DFT results

- ordered W0.5Mo0.5O3 in Pmn21: DFT (LDA) (remark: doubtful: it includes the strain energy of another functional's geometry) ΔHf -2.35 eV per atom
- ZnGa2S4 in I-42m, (101) surface, 14.0 Å film: DFT-r2SCAN theoretical Eg 2.42 eV
- chromium tantalate (CrTaO4) in Cmmm, (100) face, film thickness 9.7 Å: vdW-DF-C09 net magnetic moment μ 0.49 μB per atom
- Fe2Ni (10-10) surface in P-3m1, film thickness 10.1 Å: PW91 WF 3.90 eV
- Al4CuRh (100) surface in I422, film thickness 9.1 Å: DFT-PBE surface energy σ 1.45 J/m^2
- V2AlC MAX phase in P63/mmc, (10-10) surface, 10.0 Å film: PET-OMAD-S (machine-learned potential) surface energy σ 3.18 J/m^2
- β-MoSi2 in P6222, (0001) surface, 10.9 Å film: DFT-HSE06 WF 4.16 eV; vs measured: MoSi2 (I4/mmm): work function 4.73 eV
- ordered Mg0.5Zn0.5Ge0.5Si0.5N2 in P1: PBEsol+D3 (remark: doubtful: it includes the strain energy of another functional's geometry) ΔH_mix relative to Mg2GeSiN4 (Pc) and Zn2GeSiN4 (Pc) -1.555 meV atom⁻¹
- ZrO2 in P42/nmc, (100) surface, 3.6 Å film: MACE-MPA-0+D3(BJ) (machine-learned potential) surface energy σ 1.16 J/m^2; vs measured: ZrO2 (tetragonal, P42/nmc): mean surface energy 0.9 J/m² (nanostructure, surface enthalpy, nanocrystalline samples, area from XRD crystallite size, oxide melt solution calorimetry)
- ordered Ga0.25In0.75P0.25As0.75 in Amm2, neutral As(i) center, 32-atom simulation cell, with respect to the elemental phases: DFT-PBE defect formation energy 2.42 eV
- hafnium germanate (HfGeO4) in C2/m: DFT-PBE theoretical Eg 3.51 eV
- chalcopyrite AGS (110) surface, film thickness 10.0 Å: DFT-PBEsol mean distance to the closest neighbouring atom 2.300 Å, slab thickness between the outermost nuclei 9.056 Å, shortest interatomic distance d_min 2.168 Å
- Ag7CuO4 in R-3m, neutral Cu(i) center, 24-atom simulation cell, with respect to the elemental phases: DFT-PBEsol defect formation energy 0.54 eV
- TiWS2Se2, sheet: DFT-r2SCAN density of electronic states g(E) within roughly 0.4 eV on either side of the Fermi level 0.361 states/eV per atom
- CsO6Os2 in I41/amd, neutral Os(i) center, 36-atom simulation cell, with respect to the elemental phases: revTPSS (remark: doubtful: it includes the strain energy of another functional's geometry) defect formation energy 3.69 eV
- C7Ta6Zr in R-3m: DFT-PBEsol lattice constant a 3.160 Å, c-axis length 54.22 Å
- rhombohedral antimony (0001) surface in R-3m, film thickness 3.7 Å: DFT-PBEsol ionisation energy 5.13 eV
- bismuth(III) telluride (Bi2Te3), Si(Bi) center in a sheet, Si doping level: 12.5%: DFT-PBEsol WF 4.99 eV
- NbMoSSe3 in P3m1, As substituting for Se (site 1 of 3), 1 in 12: GFN1-xTB (tight binding) density of electronic states g(E) within roughly 0.4 eV on either side of the Fermi level 0.703 states/eV per atom
- MnP-type PdSi in Pnma, (100) surface, 5.6 Å film: PET-OMAD-S (machine-learned potential) surface energy σ 1.66 J/m^2
- magnesium tin nitride (MgSnN2) in P-6m2, (11-20) face, film thickness 7.5 Å: WC (remark: doubtful: so small a gap may close between the k-points) theoretical Eg 0.02 eV; vs measured: bulk MgSnN2 (alloy, Fm-3m): band gap 2.3 eV
- indium(III) nitride (InN), thin (11-20)-oriented layer, thickness ~7 Å, Sc replacing the outermost In atoms: DFT-PBE ionisation energy 3.76 eV
- AgCuPtZn (110) surface in Pmm2, film thickness 8.9 Å: r²SCAN+D3(BJ)-ATM+SOC (remark: doubtful: the k-mesh, or the interpolation on it, may be too coarse) WF 4.84 eV
- orthorhombic perovskite strontium hafnate in Pnma: PET-MAD-S 1.6+D3(BJ) (machine-learned potential) mean atomic volume 13.5 Å^3/atom
- Ga2Nb3 in P4/mbm: DFT-PBEsol density of electronic states g(E) within roughly 0.2 eV on either side of the Fermi level 0.412 states/eV per atom
- Ge2Si in P3m1, neutral V(Ge) center (site 8 of 8), 36 atoms per supercell: RPBE (remark: doubtful) total magnetic moment per cell 0.141 μ_B, max. atomic spin moment ms 0.025 μ_B
- ordered TiSi0.5Ge0.5O4 in Immm, neutral V(O) center (next to 1 Ge, 1 Si and 1 Ti), 36-atom simulation cell, with respect to the elemental phases: r²SCAN+rVV10 (remark: doubtful: it includes the strain energy of another functional's geometry) defect formation energy 4.92 eV
- gold (Au), thin (111)-oriented layer, thickness t ≈ 12 Å: vdW-DF-cx density of electronic states g(E) within roughly 0.2 eV on either side of the Fermi level 0.301 states/eV per atom
- PtS6Sn2 in P-3m1, As(S) center (site 1 of 3), 1-in-24 replacement: PBE+D3(BJ) (remark: doubtful: the moment doesn't fit the electron count, so bands are partly filled on this k-mesh) theoretical gap between the highest occupied and lowest unoccupied levels 0.000 eV
- SrGeTeS6 in P312, (11-20) surface, 9.5 Å film: DFT-r2SCAN (remark: doubtful: it includes the strain energy of another functional's geometry) surface energy σ -0.10 J/m^2
- ordered In0.5Al0.5P (11-20) surface in P3m1, film thickness 6.0 Å: DFT-PBE (remark: doubtful: it includes the strain energy of another functional's geometry) surface energy σ 0.65 J/m^2
- Cl2I2MnNi in Cm: DFT (LDA) max. atomic spin moment ms 4.458 μ_B